DFT results

paraelectric LiNbO3, under 4 GPa pressure by GLLB-SC (remark: doubtful) → average electron effective mass 0.79 m_e
Cu5Pt (#12) by EAM (force field) → isotropic shear modulus μ (Hill approximation) 53.33 GPa, Young's modulus E in the Hill approximation 142.1 GPa
AsBPSc (#160) by GGA-PBEsol (remark: without LO-TO splitting) → highest Γ-point phonon frequency 614 cm⁻¹
AuAlTe2 (P3m1), -1.2% biaxial strain in the (0001) plane by optB88-vdW → density of electronic states g(E) within roughly 0.2 eV on either side of the Fermi level 0.264 states/eV per atom, average band velocity magnitude at E_F 2.676 10⁵ m/s, strain energy 1.855 meV atom⁻¹, avg. in-plane stress (+ = tension) -0.593 GPa
GeO8SiTi2 (#44), biaxial ε_∥ = -3%, (001) plane by rigid-ion Morse (force field) → V/N 9 Å^3/atom
MnP-type PtSi by GGA-PBE → V/N 15 Å^3/atom; vs lab value: volume = 14.95 Å³/atom (diffraction)
NbS4Sn, two-dimensional structure by GGA-PBE → density of electronic states g(E) within roughly 0.2 eV on either side of the Fermi level 0.435 states/eV per atom
Mo3NbNiTa (#35) by LDA → heat of formation 0.0 eV/atom
CoNiPd2 (#187) by LDA → density of electronic states g(E) within roughly 0.2 eV on either side of the Fermi level 1.331 states/eV per atom, average band velocity magnitude at E_F 2.570 10⁵ m/s, spin polarization near E_F -76.32 %, max. atomic spin moment m_s 1.901 μB
O6Pb2TiZr (#160) by HSE → calculated band gap 4.0 eV
zinc-blende CSn, under 4 GPa pressure by PET-OMat-S (machine-learned potential) → V/N 16 Å^3/atom
NbO6Sr2Zr (#123) by rSCAN (remark: doubtful: it includes the strain energy of another functional's geometry) → heat of formation -3.3 eV/atom